Simulation summary

SnZrO4 (space group P2/c, monoclinic), temperature: 300 by Boltzmann equation in r²SCAN → mean κ_lat at T = 300 K obtained by solving the phonon Boltzmann equation with r2SCAN force constants 12.39 W/m-K, r2SCAN phonon thermal conductivity κph in the direction of poorest heat conduction at 300 K 10.0 W/m-K, lattice thermal conductivity anisotropy ratio κ_max/κ_min at 300 K (BTE, r2SCAN) 1.41, mean fractional phonon linewidth at T = 300 K from r²SCAN Boltzmann transport calculations 1.35 %, r2SCAN BTE coherent share of κ_lat at 300 K 3.08 %
Zn3HgTe4 (space group I-42m, tetragonal), temperature: 300 by Boltzmann equation in r²SCAN → mean κ_lat at T = 300 K obtained by solving the phonon Boltzmann equation with r2SCAN force constants 2.84 W/m-K, r2SCAN phonon thermal conductivity κph in the direction of poorest heat conduction at 300 K 2.62 W/m-K, κL,max/κL,min (r2SCAN, 300 K) 1.13, r2SCAN average phonon linewidth-to-frequency ratio at 300 K 1.7 %, r2SCAN BTE coherent share of κ_lat at 300 K 3.02 %
Cd2MgTe3 (space group Imm2, orthorhombic), temperature: 300, grain: 20 by Boltzmann equation in r²SCAN+rVV10 → mean κ_lat at T = 300 K obtained by solving the phonon Boltzmann equation with r2SCAN force constants 4.25 W/m-K, lattice contribution to the thermal conductivity along the least conducting axis at 300 K, calculated by solving the BTE with the r²SCAN functional 3.98 W/m-K, lattice thermal conductivity anisotropy ratio κ_max/κ_min at 300 K (BTE, r2SCAN) 1.16, mean fractional phonon linewidth at T = 300 K from r²SCAN Boltzmann transport calculations 1.78 %, r2SCAN BTE coherent share of κ_lat at 300 K 1.87 %, direction-averaged lattice thermal conductivity κL for 20 nm grains at 300 K from dispersion-corrected r2SCAN 1.08 W/m-K
SnLa2Se (space group R-3m, rhombohedral), temperature: 300 by Boltzmann equation in r²SCAN (remark: without scattering by electrons; metallic, and in good metals electrons carry most of the heat; the lattice part leaves out scattering by electrons, so may be too high) → mean κ_lat at T = 300 K obtained by solving the phonon Boltzmann equation with r2SCAN force constants 7.45 W/m-K, r2SCAN phonon thermal conductivity κph in the direction of poorest heat conduction at 300 K 7.26 W/m-K, κL,max/κL,min (r2SCAN, 300 K) 1.04
14H-silicon carbide (space group P3m1, trigonal), temperature: 300, grain: 1 by Boltzmann equation in r²SCAN → mean κ_lat at T = 300 K obtained by solving the phonon Boltzmann equation with r2SCAN force constants 339.20 W/m-K, mean fractional phonon linewidth at T = 300 K from r²SCAN Boltzmann transport calculations 0.14 %, r2SCAN BTE coherent share of κ_lat at 300 K 0.52 %, average lattice thermal conductivity at 300 K for a grain size of 1 nm (BTE, r2SCAN) 3.27 W/m-K [lab value: SiC (phase not stated): thermal conductivity 4.9 W/(cm K) (300 K)]
Zn2BeO3 (space group Cmc21), temperature: 300 by Boltzmann equation in r²SCAN+rVV10 → mean κ_lat at T = 300 K obtained by solving the phonon Boltzmann equation with r2SCAN force constants 20.84 W/m-K, lattice contribution to the thermal conductivity along the least conducting axis at 300 K, calculated by solving the BTE with the r²SCAN functional 18.86 W/m-K, lattice thermal conductivity anisotropy ratio κ_max/κ_min at 300 K (BTE, r2SCAN) 1.19, mean fractional phonon linewidth at T = 300 K from r²SCAN Boltzmann transport calculations 0.92 %, r2SCAN BTE coherent share of κ_lat at 300 K 1.11 %
barium metatantalate (space group Pbam, orthorhombic), temperature: 300, grain: 20 by Boltzmann equation in r²SCAN → mean κ_lat at T = 300 K obtained by solving the phonon Boltzmann equation with r2SCAN force constants 4.69 W/m-K, lattice thermal conductivity anisotropy ratio κ_max/κ_min at 300 K (BTE, r2SCAN) 3.87, mean fractional phonon linewidth at T = 300 K from r²SCAN Boltzmann transport calculations 2.79 %, r2SCAN BTE coherent share of κ_lat at 300 K 10.10 %, mean phonon thermal conductivity κph at 300 K and 20 nm grain size calculated with the r2SCAN functional 3.11 W/m-K
iron diboride (space group Pnma, orthorhombic), temperature: 300, grain: 100 by Boltzmann equation in r²SCAN → mean κ_lat at T = 300 K obtained by solving the phonon Boltzmann equation with r2SCAN force constants 53.06 W/m-K, lattice contribution to the thermal conductivity along the least conducting axis at 300 K, calculated by solving the BTE with the r²SCAN functional 50.56 W/m-K, lattice thermal conductivity anisotropy ratio κ_max/κ_min at 300 K (BTE, r2SCAN) 1.13, mean fractional phonon linewidth at T = 300 K from r²SCAN Boltzmann transport calculations 0.41 %, r2SCAN BTE coherent share of κ_lat at 300 K 0.40 %, average lattice thermal conductivity at 300 K for a grain size of 100 nm (BTE, r2SCAN) 27.28 W/m-K
trigonal yttrium oxysulphide, temperature: 300 by Boltzmann equation in r²SCAN → mean κ_lat at T = 300 K obtained by solving the phonon Boltzmann equation with r2SCAN force constants 15.85 W/m-K, lattice contribution to the thermal conductivity along the least conducting axis at 300 K, calculated by solving the BTE with the r²SCAN functional 12.55 W/m-K, lattice thermal conductivity anisotropy ratio κ_max/κ_min at 300 K (BTE, r2SCAN) 1.40, r2SCAN average phonon linewidth-to-frequency ratio at 300 K 1.1 %
CdMgSe2 (space group Pna2_1, orthorhombic), temperature: 300 by Boltzmann equation in r²SCAN → mean κ_lat at T = 300 K obtained by solving the phonon Boltzmann equation with r2SCAN force constants 4.79 W/m-K, lattice contribution to the thermal conductivity along the least conducting axis at 300 K, calculated by solving the BTE with the r²SCAN functional 4.49 W/m-K, lattice thermal conductivity anisotropy ratio κ_max/κ_min at 300 K (BTE, r2SCAN) 1.17, mean fractional phonon linewidth at T = 300 K from r²SCAN Boltzmann transport calculations 1.08 %, r2SCAN BTE coherent share of κ_lat at 300 K 1.94 %
Zn2MgSe3 (space group Cmc2_1, orthorhombic), temperature: 300 by Boltzmann equation in r²SCAN+rVV10 → mean κ_lat at T = 300 K obtained by solving the phonon Boltzmann equation with r2SCAN force constants 11.80 W/m-K, lattice contribution to the thermal conductivity along the least conducting axis at 300 K, calculated by solving the BTE with the r²SCAN functional 10.89 W/m-K, lattice thermal conductivity anisotropy ratio κ_max/κ_min at 300 K (BTE, r2SCAN) 1.19, mean fractional phonon linewidth at T = 300 K from r²SCAN Boltzmann transport calculations 0.93 %, r2SCAN BTE coherent share of κ_lat at 300 K 1.08 % [lab value: Zn2MgSe3 (alloy, P63mc): thermal conductivity 2.287 W/(m K) (295 K, photopyroelectric calorimetry)]
aluminum monoselenide (space group P6_3/mmc, hexagonal), temperature: 300, grain: 20 by Boltzmann equation in r²SCAN+rVV10 → mean κ_lat at T = 300 K obtained by solving the phonon Boltzmann equation with r2SCAN force constants 23.88 W/m-K, lattice contribution to the thermal conductivity along the least conducting axis at 300 K, calculated by solving the BTE with the r²SCAN functional 1.99 W/m-K, lattice thermal conductivity anisotropy ratio κ_max/κ_min at 300 K (BTE, r2SCAN) 17.48, mean fractional phonon linewidth at T = 300 K from r²SCAN Boltzmann transport calculations 0.62 %, r2SCAN BTE coherent share of κ_lat at 300 K 0.14 %, direction-averaged lattice thermal conductivity κL for 20 nm grains at 300 K from dispersion-corrected r2SCAN 4.61 W/m-K